DFT results

Within r2SCAN meta-GGA, spinel CdRh2O4 is found to have an ion-clamped dielectric constant (r²SCAN) of 7.50.
Within r2SCAN+rVV10, a neutral Si vacancy in ZnSiF6 in R-3 (Si-rich) is found to have a formation enthalpy of 20.18 eV.
Within r2SCAN meta-GGA, Ba18Sr35MgO54 in P1 is found to have a theoretical density of 5.38 g/cm^3, a decomposition energy ΔE_d (compound minus competing phases) of 36 meV/atom and an atomization energy per atom of 5.22 eV atom⁻¹.
orthorhombic Gd-Ag-In compound Gd2AgIn3 in Pmm2, No. 25 was studied in r2SCAN meta-GGA, where its theoretical density equals 8.57 g/cm^3, its decomposition energy ΔE_d (compound minus competing phases) equals 10 meV/atom, its atomization energy per atom equals 3.55 eV atom⁻¹ and its DOS at E_F equals 0.34 per eV per atom.
The (101) surface of SrCdGe in Pnma was studied in r2SCAN meta-GGA, where its r2SCAN energy change on adsorption of H2 without dissociation equals -0.08 eV.
Within r2SCAN, for its lowest face, YTaC2 in R-3m is found to have a surface energy of 1.31 J/m² and a work function of 3.70 eV.
Within HSE06 hybrid DFT, rhombohedral Na2Hf(OH)6 in R-3, No. 148 is found to have a calculated band gap E_g of 6.54 eV.
rhombohedral lithium calcium phosphide (Li4CaP2) in R-3m, No. 166 was studied in r2SCANh, where its E_f equals -0.98 eV atom⁻¹.
Within HSE06 hybrid DFT, triclinic La36Mo5SeO72 in P-1, No. 2 is found to have a bandgap calculated with spin–orbit coupling (SOC) of 3.68 eV.
monoclinic beryllium technetium oxide (Be35TcO36) in Cm, No. 8 was studied in r2SCAN meta-GGA, where its magnetic moment equals 0.00 μ_B/atom.
Within r2SCAN+rVV10, monoclinic TaSb3O8 in Pc, No. 7 is found to have a magnetic moment of 0.00 μ_B/atom.
Within r2SCAN meta-GGA, orthorhombic Y-Rh-Ga compound Y3Rh3Ga8 (011) in Immm, No. 71 is found to have a specific surface energy of 1.38 J/m².
Within r2SCAN+U, rhombohedral Fe3O2(O2)3 in R-3m, No. 166 is found to have a magnetic moment of 0.00 μ_B/atom.
cubic ordered Mg0.75Zn0.25Te in P-43m, No. 215 was studied in HSE06 hybrid DFT, where its atomic volume equals 32.5 Å³ per atom.
The (10-1) surface of Zr2CoAs in P21/m was studied in r2SCAN meta-GGA, where its work function φ equals 3.15 eV.
monoclinic PbGeS2 in P21/c, No. 14 was studied in r2SCAN+rVV10, where its theoretical density equals 6.02 g/cm^3, its decomposition energy ΔE_d (compound minus competing phases) equals 51 meV/atom and its atomization energy per atom equals 3.79 eV atom⁻¹.
Within r2SCAN meta-GGA, fluorite-type PtAl2 (110) is found to have a specific surface energy of 1.50 J/m².
Ba2SrTeO6 in R-3 was studied in HSE06 hybrid DFT, where its calculated min. direct gap equals 5.45 eV and its bandgap calculated with spin–orbit coupling (SOC) equals 5.34 eV.
Within r2SCAN meta-GGA, orthorhombic zirconium iron nitride (Zr3FeN) in Cmcm, No. 63 is found to have a lowest energy change on exchanging the positions of two dissimilar atoms of 3.05 eV.
orthorhombic vanadium selenide (VSe) in Pnma, No. 62 (without spin polarization) was studied in r2SCAN meta-GGA, where its E_f equals -0.68 eV atom⁻¹.
The (103) surface of tetragonal gold indium silicide (Au5InSi) in P4/mmm, No. 123 was studied in r2SCAN meta-GGA, where its work function φ equals 4.51 eV.
monoclinic Sr4Al2O6(O2) in P21/c, No. 14 was studied in r2SCAN meta-GGA, where its calculated min. direct gap equals 3.40 eV and its bandgap calculated with spin–orbit coupling (SOC) equals 3.36 eV.
Within r2SCAN+rVV10, tetragonal ordered CdTe0.2S0.8 (312) in I-4, No. 82 is found to have a specific surface energy of 0.52 J/m².
Cu on Mg's site in MgGeO3 in Pbca was studied in r2SCAN, against HSE06's band edges, where its donor energy level below the bottom of the conduction band equals 3.70 eV, its defect acceptor level above the valence band edge equals 4.18 eV and its deepest defect transition level, from the nearer of the VBM and CBM equals 1.29 eV.
Within r2SCAN meta-GGA, the (103) surface of orthorhombic lithium tantalum nitride (LiTa2N3) in Immm, No. 71 is found to have a r2SCAN-calculated hydrogen adsorption energy ΔE_H of -0.12 eV.
Within r2SCAN meta-GGA, the (001) surface of Zr3Mn2Ga6 in Pmmn is found to have a specific surface energy of 1.57 J/m².
Within r2SCANh, Y17Ir6AsO36 in P1 is found to have an E_f of -2.96 eV atom⁻¹.
stibiotantalite (TaSbO4) (without spin polarization) was studied in HSE06 hybrid DFT, where its calculated min. direct gap equals 4.18 eV and its theoretical density equals 7.43 g/cm^3. In the lab, TaSbO4 (stibiotantalite, Pna21) shows a density of 7.46 g/cm³. In the lab, TaSbO4 (Pna21) shows a band gap of 3.7 eV (powder, diffuse reflectance).
The (01-15) surface of CdAlSbS in R3m was studied in r2SCAN+rVV10 (remark: may be polar), where its specific surface energy equals 0.79 J/m².
tetragonal cobalt oxide (CoO2) in I4/m, No. 87 was studied in HSE06 hybrid DFT, where its maximum magnetic moment on an individual atom equals 0.87 Bohr magnetons, its volume magnetization μ_0M equals 0.00 T and its energetic preference for ferromagnetism over the lowest-lying alternative ordering equals -10 meV per magnetic atom.
GaAlSb2 in R3m (carriers: electrons) was studied in HSE06 with spin-orbit coupling where it matters, over all directions, where its conduction-band effective mass equals 0.08 m₀.
The (10-1) surface of monoclinic lanthanum indium iodide (LaIn3I6) in P21/c, No. 14 was studied in r2SCAN+rVV10 (remark: perhaps lowered by a distortion), where its specific surface energy equals 0.19 J/m².